Computed values

With LDA, we obtain for In4BPSb4 in R3m a near-Fermi-level density of states (DOS, window half-width ≈ 0.2 eV) of 0.146 states/eV per atom.

With PET-MAD-S 1.6 (machine-learned potential), we obtain for Pb5Sn2S7 in C2/m (pressure: 2 GPa) a V/N of 25.4 Å3/atom.

Calculations on Cd3Hg2Se4Te in Imm2 with Stillinger-Weber (force field) (remark: without LO-TO splitting) yield a maximum zone-center phonon frequency (no LO-TO splitting) of 242 cm^-1.

With r²SCAN, we obtain for ZrSiC2 in P6_3mc a V/N of 13.4 Å3/atom.

Calculations on HfTi3CN2 in P1 (uniaxial strain ∥ [100]: -1.6%) with GGA-PBEsol yield a V/N of 11.4 Å3/atom.

Calculations on SrCaS2O8 in R-3 (+1.6% axial strain along [0001] at fixed cross-section) with HSE12 yield a computed band gap of 8.50 eV.

With r²SCAN, we obtain for IrSi in P2_1/c a V/N of 13.8 Å3/atom. When IrSi (Pnma) is measured, the volume is 13.99 Å³/atom (diffraction).

Calculations on FeCo5Pd in R3m with PBEsol+DMFT yield a computed band gap of 0.00 eV.

With LDA, we obtain for LiMn3C in Pm-3m a near-Fermi-level density of states (DOS, window half-width ≈ 0.2 eV) of 0.805 states/eV per atom, a near-E_F spin polarization of -2.18 % and a maximum site-projected spin moment of 1.966 μB.

Calculations on Pd4CuAu in C2/m with WC yield a near-Fermi-level density of states (DOS, window half-width ≈ 0.2 eV) of 1.400 states/eV per atom.

With r²SCAN, we obtain for Fe4CoMn4 in I4/mmm a density of 9.132 g/cc, an average nearest-neighbour interatomic distance of 2.419 Å, an a-axis length of 7.295 Å, a cell length c of 3.431 Å and a mean bond length between the Co site and its 12 nearest neighbours of 2.424 Å.

Calculations on VAu3 in I4/mmm with r²SCAN (remark: not the ground state) yield a net spin moment of 0.66 μB per atom.

Calculations on Ag2ZnSiSeTe3 in Cm with TASK (remark: doubtful) yield an electron effective mass m* of 0.16 m_e.

With GGA-PBEsol, we obtain for Ba2CaRuSe6 in I4/m (biaxial ε_∥ = +1.2%, (001) plane) a V/N of 27.2 Å3/atom.

With GW (G0W0@PBE), we obtain for Al4PAs3 in Amm2 a computed band gap of 1.92 eV.

With r2SCAN+rVV10, we obtain for GeSe in I4/mmm a density of 5.274 g/cc, an average nearest-neighbour interatomic distance of 2.494 Å, an a-axis length of 4.005 Å, a cell length c of 11.90 Å and a mean bond length between the Ge site and its 5 nearest neighbours of 2.764 Å. When GeSe (orthorhombic, Pnma) is measured, the density is 5.6 g/cm³ (298 K).